{"formula": "AgAl9CuTi", "sg": "P4mm, No. 99", "case": "gallium substitutional on aluminum (next to 8 Al, 2 Cu and 2 Ti), 1/36 substitution", "xc": "PBEsol", "density of states within about 0.4 eV of the Fermi level [states/eV per atom]": 0.403}
{"formula": "O4SbSc", "sg": "P2_1/c, No. 14", "xc": "PBEsol", "remark": "without LO-TO splitting", "highest zone-center phonon frequency [cm⁻¹]": 745}
{"formula": "I4Tl2Zn", "sg": "P2_1, No. 4", "case": "neutral zinc vacancy, pure-element reservoirs, 28-atom supercell", "xc": "PBEsol", "formation energy [eV]": 2.9}
{"formula": "Sr3Au2", "sg": "R-3", "case": "Ag substituting for Au, 1 in 12", "xc": "r2SCAN", "density of states within about 0.4 eV of the Fermi level [states/eV per atom]": 0.668}
{"formula": "NdNiSb2", "sg": "P4/nmm, No. 129", "xc": "PBEsol", "volume [Å³ per atom]": 22}
{"formula": "Heusler NbCo2Al", "sg": "Fm-3m", "case": "Ge substituting for Al, 1 in 8", "xc": "r2SCAN", "substitution energy [eV]": 0.6}
{"formula": "h-BN", "sg": "P63/mmc", "case": "sheet, 5 layers", "xc": "HSE06", "calculated smallest direct gap [eV]": 6.102, "measured": "BN (hexagonal (h-BN), P63/mmc): smallest direct gap 6.45 eV (film, doped, 300 K, photocurrent excitation spectroscopy)"}
{"formula": "BiHfSbZr", "case": "slab model of the (11-20) surface, approx. thickness 10 Å, Pb instead of the outermost Bi", "xc": "optB88-vdW", "calculated band gap [eV]": 0.0}
{"formula": "Ga2InPSb2", "sg": "Cm, No. 8", "xc": "PET-OMAD-S (machine-learned potential)", "lowest optical phonon at the zone centre (negative if imaginary) [cm⁻¹]": 44.01}
{"formula": "CoNiSi2V2 (11-20) surface", "sg": "R-3m, No. 166", "case": "3.8 Å thick film", "xc": "PBEsol", "net magnetic moment [μB per atom]": 0.5}
{"formula": "LuNaO2 (10-10) surface", "sg": "R-3m, No. 166", "case": "9.5 Å thick film", "xc": "HSE06", "ionization potential [eV]": 3.6}
{"formula": "Au2Ti3Zr3", "sg": "Pmm2, No. 25", "case": "neutral gold vacancy (site 1 of 2), pure-element reservoirs, 32-atom supercell", "xc": "BEEF-vdW", "remark": "doubtful: it includes the strain energy of another functional's geometry", "formation energy [eV]": 3.9}
{"formula": "Nb5Te", "sg": "C2/m", "case": "Se substituting for Te, 1 in 4", "xc": "r2SCAN", "density of states within about 0.4 eV of the Fermi level [states/eV per atom]": 0.714}
{"formula": "Mg2SeI2", "sg": "R-3m", "case": "sheet, 1 layer", "xc": "MACE-MPA-0+D3(BJ) (machine-learned potential)", "cleavage energy [J/m²]": 0.2}
{"formula": "MnPtS4", "sg": "P2/m, No. 10", "xc": "r2SCAN+rVV10", "shear modulus (Hill average) [GPa]": 26.38, "Young's modulus (Hill average) [GPa]": 65.06, "largest spin moment on one atom [μB]": 3.204, "Poisson's ratio (Hill average)": 0.233}
{"formula": "Ni2RhZn3", "sg": "P4/mmm, No. 123", "case": "gold substitutional on nickel, 1/8 substitution", "xc": "r2SCAN", "density of states within about 0.4 eV of the Fermi level [states/eV per atom]": 0.363}
{"formula": "CaZnPH", "sg": "R-3m", "xc": "PET-OMAD-S (machine-learned potential)", "lowest optical phonon at the zone centre (negative if imaginary) [cm⁻¹]": 92.38}
{"formula": "Fe9TiVW", "sg": "R3m, No. 160", "xc": "PET-OMat-S (machine-learned potential)", "elastic constant C44 [GPa]": 44.30, "highest zone-centre vibration of the computed cell [cm⁻¹]": 316.1, "Poisson's ratio (Hill average)": 0.358, "longitudinal speed of sound in a polycrystal [km/s]": 4.499, "transverse speed of sound in a polycrystal [km/s]": 2.114, "elastic Debye temperature [K]": 314.0}
{"formula": "Nb3Ru4V", "sg": "P4/mmm, No. 123", "case": "neutral niobium vacancy (12-fold site), 32-atom simulation cell", "xc": "r2SCAN", "mean outward shift of the defect site's first shell of neighbours [Å]": -0.013, "largest shift of a host atom [Å]": 0.155}
{"formula": "ZrCu4Al", "sg": "F-43m", "xc": "HSE06", "Poisson's ratio (Hill average)": 0.370}
{"formula": "AgBaBiS3 (100) surface", "sg": "P2_1/m, No. 11", "case": "8.2 Å thick film", "xc": "HLE17", "ionization potential [eV]": 6.2}
{"formula": "CsNaO3Ti", "sg": "Cmcm, No. 63", "case": "phosphorus substitutional on oxygen (6-fold site), 1/18 substitution", "xc": "LDA", "net spin moment of the cell [μB]": 1, "largest spin moment on one atom [μB]": 0.895}
{"formula": "O2PbS2SrZn2", "sg": "P3m1, No. 156", "xc": "HSE12", "calculated band gap [eV]": 3.6}
{"formula": "GeNiY", "sg": "Pnma, No. 62", "case": "neutral boron interstitial, pure-element reservoirs, 24-atom supercell", "xc": "PBEsol", "formation energy [eV]": 1.0}
{"formula": "CuMgRhSn", "sg": "F-43m, No. 216", "xc": "HSE06", "calculated band gap [eV]": 0.0}
{"formula": "Al4HfZr", "sg": "F-43m, No. 216", "case": "neutral zirconium vacancy, pure-element reservoirs, 24-atom supercell", "xc": "r2SCAN", "formation energy [eV]": 3.3}
{"formula": "BCaCo2P", "sg": "I4mm, No. 107", "xc": "r2SCAN", "density of states within about 0.2 eV of the Fermi level [states/eV per atom]": 0.324}
{"formula": "BBaCuSe3 (100) surface", "sg": "C2/m, No. 12", "case": "15.4 Å thick film", "xc": "PBEsol", "remark": "doubtful: the cells may differ in a second way, such as a distortion that only some of them made, so their differences needn't come from the stated change", "calculated smallest direct gap [eV]": 0.436}
{"formula": "Ti3Nb2Ge3", "sg": "P63/mcm", "case": "Ta substituting for Ti, 1 in 12", "xc": "OFR2", "density of states within about 0.4 eV of the Fermi level [states/eV per atom]": 0.723}
{"formula": "FeCo2Ni2", "sg": "I4mm", "case": "(110) surface, 3.5 Å film", "xc": "PBEsol", "density of states within about 0.2 eV of the Fermi level [states/eV per atom]": 1.419, "spin polarisation near the Fermi level [%]": -71.98, "largest spin moment on one atom [μB]": 2.922}
{"formula": "Cs2Li2Se4Th", "sg": "C2/m, No. 12", "case": "neutral lithium antisite on the selenium site (3-fold site), 27-atom simulation cell", "xc": "DD-r2SCANH", "calculated gap between filled and empty levels [eV]": 1.535, "net spin moment of the cell [μB]": 1, "largest spin moment on one atom [μB]": 0.272}
{"formula": "Pd2Ta (001) surface", "sg": "I4/mmm, No. 139", "case": "8.4 Å thick film", "xc": "LDA", "work function [eV]": 5.4}